Simulation summary

| crystal | symmetry | method | cell volume per atom [A^3/atom] | expt. |
|---|---|---|---|---|
| DyMoC2 | Pnma | r2SCAN | 12.9 | - |
| zinc chromate | Cmcm, no. 63 | HSE06+D3 | 11.8 | - |
| Nd3Rh2Ge2 | Pbcm | r2SCAN | 22.1 | - |
| MgN2Zr | P3m1, no. 156 | r2SCAN | 12.7 | - |
| In3AlO6 | Ia-3 | HSE06 | 11.9 | - |
| In7Te10 | R32, no. 155 | r²SCAN+rVV10 | 36.3 | volume 35.52 Å³/atom (diffraction) |
| C4GaTa6 | Cmcm, no. 63 | r2SCAN | 12.8 | - |
| GaKNa2O3 | Pnma, no. 62 | r²SCANh | 14.3 | - |
| ZrSb | Cmcm | r2SCAN | 23.8 | - |
| rhodium diarsenide | P-1, no. 2 | r²SCAN+D4 | 18.2 | - |
| PtScSn | P-62c, no. 190 | r2SCAN | 19.5 | volume 19.13 Å³/atom (diffraction) |
| La3N3Ni2Si2 | I4/mmm, no. 139 | r²SCAN+rVV10 | 15.8 | - |
| Ag3Ge | I4/mmm, no. 139 | r2SCAN | 17.4 | - |
| Y5SiS4 | I4/m | r2SCAN | 22.0 | - |
| MgRh4Y3 | R-3m, no. 166 | r2SCAN | 18.7 | - |
| As4In2SnZn | I-42m, no. 121 | r²SCAN+rVV10 | 26.5 | - |
| Mg2Te3Zn | Cc, no. 9 | r²SCAN+rVV10 | 31.6 | - |
| AlPSZn | R3m, no. 160 | r²SCAN+rVV10 | 19.9 | - |
| V3W | Fm-3m, no. 225 | r2SCAN | 14.0 | - |
| Cs2Mg3P4Sn | Cm, no. 8 | HSEsol | 27.2 | - |
| Ga2PdY | Cmcm, no. 63 | r2SCAN | 18.3 | - |
| CdO3Zn2 | Imm2, no. 44 | r2SCAN | 13.1 | - |
| K2PdS2 | Immm, no. 71 | r²SCAN+rVV10 | 23.6 | - |
| Sc4SeTe5 | C2/m, no. 12 | r2SCAN | 29.1 | - |
| Ag7Au2 | P-31m | r2SCAN | 17.3 | - |
| divanadium nitride | P-3m1, no. 164 | r2SCAN | 10.4 | - |
| wolframite indium tantalate | - | r²SCAN+rVV10 | 12.0 | volume 11.98 Å³/atom (diffraction) |
| Hf3O12Ra4Ti | P4/mmm, no. 123 | r2SCAN | 14.6 | - |
| Ni7Ge3 | C2/m | r2SCAN | 11.3 | - |
| NbNi5Cu2 | I4/mmm | r2SCAN | 11.6 | - |
| chromium dinitride | P63/mmc, no. 194 | r2SCAN | 7.8 | - |
| Sc2MgN | P63/mmc | r2SCAN | 17.8 | - |